Nd(HCO2)3 (R3m): theory against experiment

Volume: measured: 10.12 Å³/atom (296 K, diffraction) | calculated: r2SCAN+rVV10 10.02 Å³/atom; PET-OMat-S (machine-learned potential) 10.51 Å³/atom; DFT (r2SCAN) 10.16 Å³/atom; DFT (PBEsol) 9.959 Å³/atom
Lattice constant a: measured: 10.592 Å (296 K, X-ray diffraction) | calculated: DFT (PBEsol) 10.55 Å
Lattice constant c: measured: 4.064 Å (296 K, X-ray diffraction) | calculated: DFT (PBEsol) 4.026 Å